First-principles data

Hf5Te4Se4 (C2/m, no. 12) by OFR2 (remark: doubtful: it includes the strain energy of another functional's geometry) → heat of formation -1.1 eV per atom
AcCsS2 (R-3m, no. 166), (11-20) face, 6.6 Å thin film by PBEsol → ionization potential (IP) 3.8 eV
WC-type ZrSe (P-6m2, no. 187) by PET-OMAD-S (machine-learned potential) → mean atomic volume 19 Å3/atom
Ti8In (I4/mmm), (001) surface, 5.9 Å film by PBEsol → WF 3.9 eV
Nb2CP MAX phase, neutral carbon vacancy, 32-atom supercell by r2SCAN → density of electronic states g(E) within roughly 0.4 eV on either side of the Fermi level 0.309 states/eV per atom
GaAlSb2 (I-42d), (110) surface, 4.3 Å film by LDA → EA 4.0 eV
BiSnInMg (P4mm, no. 99), (110) face, 12.2 Å thin film by PET-MAD-S 1.6 (machine-learned potential) → surface energy σ 0.4 J m-2
Rb3KCu2P2 (Pm), neutral Rb vacancy (site 3 of 3), 32-atom cell by PBEsol0 → calculated maximum gap around the Fermi energy 1.446 eV, largest on-site spin moment 0.106 Bohr magnetons
Zn3Be5Na2P6 (Cm, no. 8) by PBEsol → Be–neighbour distance averaged over the 3 closest atoms 2.269 Å, Zn–neighbour distance averaged over the 3 closest atoms 2.290 Å
TiNaCsO3 (Cmcm, no. 63), selenium-on-oxygen substitution (6-fold site), 1 of 24 replaced by MACE-MPA-0+D3(BJ) (machine-learned potential) → substitution energy E_sub 3.8 eV
Sc3PdNi2 (P4/mmm), (110) surface, 6.7 Å film by r2SCAN+rVV10 → calculated bandgap energy 0.0 eV
AlPdRhZr (I-4m2, no. 119), neutral zirconium vacancy, 32-atom supercell, elemental reference states by r2SCAN → E_f 2.6 eV
Al2In5NP6 (P1, no. 1), silicon-on-phosphorus substitution (site 3 of 6), 1 of 12 replaced by AM05 → calculated maximum gap around the Fermi energy 0.318 eV, calculated HOMO-LUMO gap 0.000 eV
ZrHf2S (Cmcm) by PET-OMat-S (machine-learned potential) → mean atomic volume 19 Å3/atom
SnTa2O6 (C2/c, no. 15), germanium-on-tin substitution, 1 of 4 replaced by HISS → calculated maximum gap around the Fermi energy 3.521 eV, calculated HOMO-LUMO gap 3.521 eV
BeMg7C16 (Immm, no. 71), distant pair by PET-MAD-S 1.6 (machine-learned potential) → pair interaction energy (negative = attractive) 1.821 eV
Mo2WPt6CuNi2 (Cmmm) by MACE-MPA-0 (machine-learned potential) → compression modulus 226 GPa
FeCo2PtNi4 (P4/mmm), Pd substituting for Pt, 1 in 4 by r2SCAN+rVV10 → density of electronic states g(E) within roughly 0.4 eV on either side of the Fermi level 0.740 states/eV per atom, near-E_F spin polarization -63.95 %, total magnetic moment per cell 41.28 Bohr magnetons, largest on-site spin moment 3.144 Bohr magnetons
Sc3S2 (R-3m, no. 166), neutral interstitial argon, 35-atom supercell by r2SCAN → density of electronic states g(E) within roughly 0.4 eV on either side of the Fermi level 0.612 states/eV per atom
Rh2MgSi (Fm-3m, no. 225), (110) face, 4.2 Å thin film by r2SCAN+D3(BJ) → WF 4.2 eV
Ti2NbSb (P4/mmm) by WC → density of electronic states g(E) within roughly 0.4 eV on either side of the Fermi level 0.821 states/eV per atom
Co3IrSc2 (R-3m, no. 166), neutral scandium vacancy, 24-atom supercell by optB88-vdW → density of electronic states g(E) within roughly 0.4 eV on either side of the Fermi level 1.187 states/eV per atom, near-E_F spin polarization -28.53 %, total magnetic moment per cell 6.889 Bohr magnetons, largest on-site spin moment 0.678 Bohr magnetons
Ag2GeTe3 (Cmc2_1, no. 36), (010) face, 11.4 Å thin film by HSE06 → surface energy σ 0.2 J m-2
AlAs (P4_2/mnm, no. 136) by PBEsol → calculated maximum gap around the Fermi energy 1.294 eV, calculated HOMO-LUMO gap 1.294 eV [experimental value: AlAs (F-43m): band gap 2.16 eV]